How well do first-principles methods describe NaLiB2N2H10 (P-1)?

Volume
- calculated, r2SCAN+rVV10: 8.27 Å³/atom
- calculated, r2SCAN: 8.71 Å³/atom
- expt.: 9.06 Å³/atom (296 K, diffraction)